Simulation summary

Measurements on Ba4Au3Ge20 (Pm-3n) find a volume of 23.32 Å³/atom (diffraction). We ran PBE0 on the barium gold germanide Ba4Au3Ge20 [Pm-3n, cubic] and found that its volume is 23.6 Å³ per atom.